{"formula": "Hf4ZrN4", "sg": "I4/m", "case": "-1% biaxial strain in the (001) plane", "xc": "PBEsol", "energy relative to the unstrained structure [meV atom⁻¹]": 3.711, "average in-plane stress (σxx + σyy)/2 (tensile > 0) [GPa]": -4.474}
{"formula": "rhombohedral Co4Al3Si", "sg": "R3", "xc": "PBEsol", "compression modulus [GPa]": 192}
{"formula": "monoclinic YNaSn2S4", "sg": "P2/m", "xc": "HSE06", "volume per atom [Å^3/atom]": 23.6}
{"formula": "tetragonal Ir5Au", "sg": "P4/mmm", "xc": "r2SCAN", "volume per atom [Å^3/atom]": 14.8}
{"formula": "TiNbV2N4", "sg": "P4/mmm", "xc": "HLE17", "remark": "doubtful: a missing or small moment may come from starting with too little spin, or none", "average DOS within approximately ±0.2 eV of the Fermi level [states/eV per atom]": 0.844}
{"formula": "orthorhombic AuNCO", "sg": "Cmcm", "case": "under an applied pressure of 8 GPa", "xc": "rev-vdW-DF2", "calculated lowest direct band-gap energy E_dir [eV]": 0.789}
{"formula": "Fe3B", "sg": "I-42m", "case": "-1.5% biaxial strain in the (001) plane", "xc": "PET-OMat-S (machine-learned potential)", "energy relative to the unstrained structure [meV atom⁻¹]": 4.649, "average in-plane stress (σxx + σyy)/2 (tensile > 0) [GPa]": -5.204}
{"formula": "Cd3SbCl3", "sg": "Pm", "xc": "HSE06", "volume per atom [Å^3/atom]": 35.9}
{"formula": "2H-WSe2", "case": "+1.12% [11-20]/[1-100] shear strain", "xc": "TASK", "direction-averaged hole mass mh (harmonic mean) [m_0]": 0.784, "experiment": "WSe2 (2H (Bernal-stacked) bilayer, P63/mmc): hole mass = 0.38 m_e (few layers, 2 layers, scanning SET compressibility)"}
{"formula": "monoclinic Y2CoIr2Rh", "sg": "C2/m", "xc": "PBEsol", "average DOS within approximately ±0.2 eV of the Fermi level [states/eV per atom]": 0.843}
{"formula": "orthorhombic ZnHg2SSe2", "sg": "Cmc21", "xc": "PET-MAD-S 1.6 (machine-learned potential)", "lowest zone-centre optic mode frequency (negative when imaginary) [cm^-1]": 23.61}
{"formula": "orthorhombic MnPt6Ni5", "sg": "Immm", "xc": "r2SCAN", "remark": "doubtful: two programs disagree under PBEsol", "net magnetic moment μ [μ_B/atom]": 0.87}